Calculated properties

In₃GaN₄ (No. 121) / r2SCAN / theoretical minimum direct band gap 0.262 eV
SrScGa₂ (No. 38) / PBEsol (remark: doubtful) / lattice parameter a 4.207 angstrom / lattice constant b 3.769 angstrom / length of lattice vector c 12.15 angstrom
BaCdO₂ (No. 166) / PET-OMAD-S (machine-learned potential) / volume 16 Å³/atom [observed: BaCdO2 (Pnma): volume 16.86 Å³/atom (diffraction)]
CoMoCu (No. 129) / PBEsol / E_form 0.2 eV per atom
NaLi₂F₃ (No. 71) / mBEEF (remark: doubtful) / hole effective mass m_h* harmonically averaged over directions 2.533 m_0
CaPd2Zn2 (I4/mmm) / HSE12 / volume 19 Å³/atom
NaScBi2O6 (R3), +3% biaxial strain in the (0001) plane / r²SCAN+D3(BJ) (remark: doubtful) / ε_s 25
K₃NaSe₄O₁₀ (No. 6) / PBEsol / lowest zone-centre optic mode frequency (negative when imaginary) -86.02 cm⁻¹ / mean electronic dielectric constant ε_∞ 3.086 / isotropically averaged refractive index n(λ → ∞) 1.757
Ta3Pd (Cmmm) / PET-OMAD-S (machine-learned potential) / bulk modulus B 196 GPa
Li₂AgPS₄ (No. 121) / r2SCAN / ε_s 7
NbWRuC₃ (No. 8) / PBEsol / volume 10 Å³/atom
NaBiTi2O6 (R3) / HSE06 / lowest zone-centre optic mode frequency (negative when imaginary) 80.38 cm⁻¹